Computed values

Measurements on AuSn (P63/mmc) at ambient pressure find a volume of 22.35 Å³/atom (diffraction). PBE+D3(BJ) predicts that δ-AuSn (P63/mmc) (at 2 GPa) has a cell volume per atom of 22.6 Å3/atom.
SCAN gives InGa$_{2}$AlP$_{4}$ (P$\bar{4}$m2) a cell volume per atom of 21.7 Å3/atom.
Measurements on ZrC (Fm-3m) find a volume of 12.98 Å³/atom (298 K, diffraction). r²SCAN predicts that rock salt zirconium(IV) carbide has a cell volume per atom of 13.1 Å3/atom.
DFT-LDA predicts that L12 scandium trialuminide ((110) in-plane biaxial strain of -4.5%) has a cell volume per atom of 15.4 Å3/atom.
DFT-LDA predicts that HfZrNi$_{2}$Sn$_{2}$ (P$\bar{4}$m2) has a cell volume per atom of 18.0 Å3/atom.
In the lab, Cu2O (Pn-3m) at ambient pressure shows a volume of 12.97 Å³/atom (diffraction). MACE-MPA-0 (machine-learned potential) gives cuprite red copper oxide (pressure: 10 GPa) a cell volume per atom of 12.3 Å3/atom.
PET-OMat-S (machine-learned potential) gives SrMg$_{2}$Bi$_{2}$ (P$\bar{3}$m1) a cell volume per atom of 32.9 Å3/atom.
GGA-PBEsol predicts that Ti$_{2}$AlC MAX phase (P6$_{3}$/mmc) (pressure: 10 GPa) has a cell volume per atom of 12.8 Å3/atom.
In experiments on CaMgC2O6 (R-3), the volume is 10.67 Å³/atom (297 K, diffraction). PET-OMAD-S (machine-learned potential) predicts that dolomite (CaMgC$_{2}$O$_{6}$) has a cell volume per atom of 10.6 Å3/atom.
PET-OMat-S (machine-learned potential) predicts that BaCd (Pm$\bar{3}$m) has a cell volume per atom of 39.0 Å3/atom.
Experiment gives unstrained YSe (Fm-3m) a volume of 23.76 Å³/atom (diffraction). r²SCAN gives NaCl-type yttrium monoselenide ((001) in-plane biaxial strain of -1%) a cell volume per atom of 23.4 Å3/atom.
In experiments on CaCN2 (R-3m), the volume is 14.54 Å³/atom (diffraction). r²SCAN predicts that CaCN$_{2}$ (calcium carbodiimide) (R$\bar{3}$m) has a cell volume per atom of 14.6 Å3/atom.
Measurements on GeO2 (P42/mnm) find a volume of 9.22 Å³/atom (diffraction). DFT-LDA gives tetragonal germanium(IV) oxide (relaxed from the Pnnm structure) a cell volume per atom of 9.1 Å3/atom.
As measured, NiTe (P63/mmc) has a volume of 18.45 Å³/atom (diffraction). vdW-DF-cx gives NiAs-type NiTe (P63/mmc) a cell volume per atom of 18.5 Å3/atom.
As measured, unstrained ZnS (F-43m) has a volume of 19.84 Å³/atom (diffraction). GGA-PBEsol predicts that zinc-blende ZnS (F-43m) (-2% biaxial strain in the (001) plane) has a cell volume per atom of 18.8 Å3/atom.
Experimentally, VPt2 (Immm) has a volume of 14.39 Å³/atom (diffraction). PET-OMAD-S (machine-learned potential) gives MoPt2-type VPt2 (Immm) a cell volume per atom of 14.2 Å3/atom.
Experiment gives AlCu (C2/m) a volume of 14.03 Å³/atom (diffraction). DFT-LDA predicts that AlCu (R$\bar{3}$m) has a cell volume per atom of 12.8 Å3/atom.
GGA-PBEsol predicts that Hf2RuC (P63/mmc) has a cell volume per atom of 14.8 Å3/atom.
Measurements on unstrained ZnTe (F-43m) find a volume of 28.08 Å³/atom (diffraction). bond-order (force field) gives cubic zinc telluride (+2% uniaxial deformation along [111]) a cell volume per atom of 27.6 Å3/atom.
When unstrained AlAs (F-43m) is measured, the volume is 22.67 Å³/atom (diffraction). GGA-PBEsol predicts that zinc blende aluminium arsenide (F$\bar{4}$3m) ((110) in-plane biaxial strain of -0.75%) has a cell volume per atom of 22.7 Å3/atom.
MACE-MPA-0 (machine-learned potential) gives FeAg$_{3}$ (Pm$\bar{3}$m) (remark: not the ground state) a cell volume per atom of 16.8 Å3/atom.
As measured, SiO2 (P42/mnm) has a volume of 7.75 Å³/atom (diffraction). GGA-PBEsol predicts that rutile-type silicon(IV) oxide has a cell volume per atom of 7.9 Å3/atom.
r²SCAN predicts that GaBAs2 (P-4m2) (+2.4% biaxial strain in the (001) plane) has a cell volume per atom of 18.6 Å3/atom.
optB88-vdW predicts that HfZrN$_{2}$ (P4/mmm) has a cell volume per atom of 12.0 Å3/atom.